DFT results

compound	space group	system	theory	volume per atom [Å^3/atom]	experiment
HfTi6N7	I4/mmm	+1% biaxial strain in the (001) plane	GFN1-xTB (tight binding)	9.4	-
orthorhombic ordered ZnS$_{0.5}$Se$_{0.5}$	Pmn2$_{1}$	-0.8% (010) biaxial strain	PET-OMAD-S (machine-learned potential)	20.5	-
tetragonal GeSn$_{2}$N$_{4}$	I-42d	-	PET-MAD-S 1.6 (machine-learned potential)	13.6	-
monoclinic Hf$_{2}$ZrSiO$_{8}$	P2	-	DFT-PBE	12.8	-
rhombohedral Bi$_{2}$O$_{3}$ (bismuth trioxide)	R-3c	-	MACE-MPA-0 (machine-learned potential)	17.0	Bi2O3 (P-421c): volume 16.91 Å³/atom (diffraction)
orthorhombic ordered Ta$_{0.5}$Nb$_{0.5}$O$_{2}$	Pmmm	+1.2% uniaxial strain parallel to [010]	DFT-r2SCAN	11.9	-
rhombohedral NbZrCN	R3m	-	DFT-PBEsol	11.5	-
TaWN2	Cm	-1.6% biaxial strain in the (001) plane	DFT-r2SCAN	12.0	-
trigonal SnSi$_{5}$C$_{3}$Ge$_{3}$	P3m1	-	DFT-PBE	16.9	-
trigonal LaYO$_{3}$ (lanthanum yttrium oxide)	P-3m1	-3% (0001) biaxial strain	PET-OMat-S (machine-learned potential)	14.8	-
tetragonal La$_{2}$ScFeO$_{6}$	P4/mmm	at 5 gigapascals	DFT-PBEsol	11.6	-
monoclinic Pb$_{3}$ZrTi$_{2}$O$_{9}$	Pm	-	MACE-MPA-0 (machine-learned potential)	14.8	-
hexagonal ZrTi$_{5}$	P-6m2	-	MACE-MPA-0 (machine-learned potential)	18.3	-
YScAlInN4	Cm	-1.2% uniaxial strain along [001]	DFT-PBE	12.2	-
rhombohedral Co$_{2}$Ni$_{3}$Si$_{10}$	R-3m	-	GFN1-xTB (tight binding)	14.4	-
orthorhombic LiLaCdSb$_{2}$	Pmmm	at 5 gigapascals	SevenNet-0 (machine-learned potential)	24.4	-